## In2Al2Se5S (C2)
DFT (r2SCAN) results
remark: doubtful: it includes the strain energy of another functional's geometry
formation energy: -0.79 eV atom⁻¹

## PdTe$_4$Zr (C2/m)
DFT-PBE results
remark: doubtful: it includes the strain energy of another functional's geometry
formation energy: -0.48 eV atom⁻¹

## YAuTi2O6 (Pmn21)
DFT-PBE results
remark: doubtful: it includes the strain energy of another functional's geometry
formation energy: -2.54 eV atom⁻¹

## Mg$_2$PdZn (P4/mmm)
revPBE results
remark: doubtful: it includes the strain energy of another functional's geometry
formation energy: -0.41 eV atom⁻¹

## HgMg$_3$S$_4$Se$_2$Zn$_2$ (Cm)
PET-OMAD-S (machine-learned potential) results
formation energy: -0.95 eV atom⁻¹

## CSi$_5$ (C2/m)
DFT (LDA) results
formation energy: 0.21 eV atom⁻¹

## Bi$_3$Ga$_4$Sb (I4mm)
DFT-PBE results
formation energy: 0.04 eV atom⁻¹

## AlILiP (R3m)
MACE-MPA-0 (machine-learned potential) results
formation energy: -0.24 eV atom⁻¹

## C$_5$HfNb$_2$Ta$_2$ (Imm2)
PET-MAD-S 1.6 (machine-learned potential) results
formation energy: -0.81 eV atom⁻¹

## Y3BiO4Cl4, sheet
DFT-PBE results
remark: doubtful: it includes the strain energy of another functional's geometry
formation energy: -2.62 eV atom⁻¹

## GeHg$_2$Li$_4$Mg (R3m)
vdW-DF results
remark: doubtful: it includes the strain energy of another functional's geometry
formation energy: -0.33 eV atom⁻¹

## In4GaSb5 (R3m)
DFT (r2SCAN) results
formation energy: -0.23 eV atom⁻¹

## MoS$_3$Se$_3$W$_2$ (Cm), two-dimensional structure, 1-layer
r²SCAN+D3(BJ) results
formation energy: -0.74 eV atom⁻¹

## ordered Ge$_{0.5}$Si$_{0.5}$O$_2$ (Cmmm)
DFT-PBEsol results
formation energy: -2.26 eV atom⁻¹

## AsP$_2$Ta$_3$ (Cm)
MACE-MPA-0 (machine-learned potential) results
formation energy: -0.75 eV atom⁻¹

## zirconium ditelluride (P$\bar{3}$m1)
DFT (LDA) results
remark: doubtful: it includes the strain energy of another functional's geometry
formation energy: -0.90 eV atom⁻¹
observed: formation enthalpy = -294.1 kJ/mol, or -1.016 eV/atom (powder, 298.15 K, fluorine combustion calorimetry)

## ordered Cd$_{0.75}$Hg$_{0.25}$Te (Cm)
PET-OMat-S (machine-learned potential) results
formation energy: -0.38 eV atom⁻¹

## AgSiY (P$\bar{6}$2m)
MACE-MPA-0 (machine-learned potential) results
formation energy: -0.61 eV atom⁻¹

## α-gallium telluride
r²SCAN+D3(BJ) results
formation energy: -0.42 eV atom⁻¹
observed: formation enthalpy = -78 kJ/mol (298 K, calorimetry)

## Al$_3$BInP$_5$ (Cm)
DFT (r2SCAN) results
formation energy: -0.47 eV atom⁻¹

## ordered Hf$_{0.5}$Zr$_{0.5}$N (P4/mmm)
DFT-PBEsol results
remark: doubtful: it includes the strain energy of another functional's geometry
formation energy: -1.97 eV atom⁻¹

## lithium osmate (R$\bar{3}$c)
MACE-MPA-0 (machine-learned potential) results
formation energy: -1.47 eV atom⁻¹

## C11b molybdenum disilicide
DFT-PBEsol results
formation energy: -0.60 eV atom⁻¹
observed: formation enthalpy = -131 kJ/mol, or -0.454 eV/atom (298 K, thermochemical tables)

## In2Ga5P7 (R3m)
DFT-PBE results
formation energy: -0.34 eV atom⁻¹

## ordered Hf$_{0.5}$Zr$_{0.5}$O$_2$ (I4$_1$/a)
DFT-PBE results
remark: doubtful: it includes the strain energy of another functional's geometry
formation energy: -3.40 eV atom⁻¹

## As$_2$O$_6$Pb (P$\bar{3}$1m)
SevenNet-l3i5 (machine-learned potential) results
formation energy: -1.28 eV atom⁻¹

## GePdPtSi (Pmc2$_1$)
vdW-DF-C09 results
remark: doubtful: it includes the strain energy of another functional's geometry
formation energy: -0.51 eV atom⁻¹

## BiFeO$_6$SbSc (R3)
DFT (LDA) results
formation energy: -1.96 eV atom⁻¹

## AsHfNi$_4$P (Cmmm)
DFT-PBEsol results
formation energy: -0.71 eV atom⁻¹

## Ag$_2$Au$_3$In$_5$ (Pm)
DFT (LDA) results
formation energy: -0.10 eV atom⁻¹

## ordered W$_{0.6}$Mo$_{0.4}$Si$_2$ (C2/m)
rVV10 results
remark: doubtful: it includes the strain energy of another functional's geometry
formation energy: -0.25 eV atom⁻¹

## MoS$_4$Sn (Cm), two-dimensional structure, 1-layer
DFT (LDA) results
remark: doubtful: it includes the strain energy of another functional's geometry
formation energy: -0.39 eV atom⁻¹